With rev-vdW-DF2, we obtain for WSnSe₄ (P6̄m2) (+2.4% isotropic strain within the (0001) plane) a cell volume per atom of 23.6 Å³ per atom.

With MACE-MPA-0+D3(BJ) (machine-learned potential), we obtain for Se₅O (C2) a cell volume per atom of 26.8 Å³ per atom.

Experiment gives PtSi (Pnma) at ambient pressure a volume of 14.79 Å³/atom (diffraction). Calculations on orthorhombic PtSi (Pnma) (P = 3 GPa) with PET-MAD-S 1.6 (machine-learned potential) yield a cell volume per atom of 14.9 Å³ per atom.

As measured, TlTi5Se8 (C2/m) at ambient pressure has a volume of 21.22 Å³/atom (diffraction). With PET-MAD-S 1.6 (machine-learned potential), we obtain for TlTi₅Se₈ (C2/m) (P = 2 GPa) a cell volume per atom of 20.9 Å³ per atom.

With EAM (force field), we obtain for Fe₄Co₃Ni (Pmm2) a cell volume per atom of 11.3 Å³ per atom.

Measurements on unstrained Hf2Au (I4/mmm) find a volume of 20.19 Å³/atom (diffraction). With PET-MAD-S 1.6 (machine-learned potential), we obtain for Hf₂Au (I4/mmm) (-0.75% isotropic strain within the (001) plane) a cell volume per atom of 20.2 Å³ per atom.

Calculations on CdZnSSe (R3m) with Stillinger-Weber (force field) yield a cell volume per atom of 23.8 Å³ per atom.

With r2SCAN, we obtain for Cd₄ZnS₃Se₂ (R3m) a cell volume per atom of 25.6 Å³ per atom.

Measurements on Cu2CoSnSe4 (I-42m) at ambient pressure find a volume of 22.72 Å³/atom (diffraction). Calculations on Cu2CoSnSe4 (Fmm2) (at 1.5 GPa) with PBEsol yield a cell volume per atom of 21.4 Å³ per atom.

Calculations on Ca₂CoO₂Cl₂ (I4/mmm) with MACE-MPA-0 (machine-learned potential) yield a cell volume per atom of 16.7 Å³ per atom.

Calculations on MgCdZn₂S₄ (Cm) with MACE-MPA-0 (machine-learned potential) yield a cell volume per atom of 22.4 Å³ per atom.

Calculations on Ga₃NAs₂ (P3m1) with PBEsol yield a cell volume per atom of 18.8 Å³ per atom.

Calculations on WS₃ (P4/nmm) with PBEsol yield a cell volume per atom of 29.1 Å³ per atom.

In experiments on unstrained SiO2 (P6222), the volume is 13.23 Å³/atom (diffraction). Calculations on SiO₂ (P6₂22) (+1.6% isotropic strain within the (101̄0) plane) with non-SCC DFTB (tight binding) yield a cell volume per atom of 13.2 Å³ per atom.

With MACE-MPA-0 (machine-learned potential), we obtain for Cu₄Mg₄AsP₃ (P4̄3m) a cell volume per atom of 16.7 Å³ per atom.

With PBEsol, we obtain for InAl₇N₈ (Cm) (uniaxial strain ∥ [100]: +0.8%) a cell volume per atom of 11.1 Å³ per atom.

With rev-vdW-DF2, we obtain for Ge4SSe3 (Pm) a cell volume per atom of 23.0 Å³ per atom.

Calculations on TeCrO₆ (Pm) with PET-OMAD-S+D3(BJ) (machine-learned potential) yield a cell volume per atom of 14.4 Å³ per atom.

Calculations on Ag₂CoSn (F4̄3m) with MACE-MPA-0 (machine-learned potential) yield a cell volume per atom of 16.9 Å³ per atom.

Calculations on KGeI3 (R3m) with PET-OMat-S (machine-learned potential) yield a cell volume per atom of 46.2 Å³ per atom.

Calculations on TiTaNbSi₃ (I4mm) with r2SCAN yield a cell volume per atom of 16.8 Å³ per atom.

Calculations on Sc₅AlN₆ (C2/m) with PBE yield a cell volume per atom of 11.1 Å³ per atom.

With LDA, we obtain for Ga₃AlN₄ (C2/m) a cell volume per atom of 9.0 Å³ per atom.

When NiMnSb (F-43m) is measured, the volume is 17.23 Å³/atom (diffraction). Calculations on NiMnSb (I4̄m2) with PBEsol (remark: not the ground state) yield a cell volume per atom of 16.5 Å³ per atom.